Computed values

1. MgZnO2 (P3m1): rigid-ion Morse (force field) energy relative to the C2/m structure 95.27 meV/atom
2. orthorhombic NaY2Zn8In intermetallic (Pmm2, orthorhombic), +0.8% axial strain in the [001] direction: PBE longest distance from Zn to its first shell of neighbours 3.248 Å, mean transverse strain -0.251 %
3. orthorhombic In2GaSb2As (Imm2, orthorhombic): WC formation energy -0.10 eV per atom
4. cubic HGaO2 (P213, cubic): r2SCAN volume 7.5 Å³ per atom; vs expt.: HGaO2 (Pnma): volume 8.19 Å³/atom (diffraction)
5. trigonal V2S3Se (P3m1, trigonal), keeping the Sn2S3Se lattice: PBE+D3(BJ) mean distance to the nearest neighbour 2.460 Å, mean distance from the V site to its 6 nearest neighbours 2.481 Å
6. rhombohedral Mg2AsI (R3m, rhombohedral), -3% isotropic strain within the (0001) plane: LDA lowest optical phonon at the zone centre (negative if imaginary) 30.69 cm⁻¹
7. TaNbIr2 (P4/mmm), +1.6% biaxial strain in the (001) plane: PBEsol (remark: without LO-TO splitting) highest zone-center phonon 224 cm⁻¹
8. tetragonal strontium lead niobium oxide SrPbNb2O6 (P4/mmm, tetragonal), +1% isotropic strain within the (001) plane: SevenNet-l3i5 (machine-learned potential) volume 14.0 Å³ per atom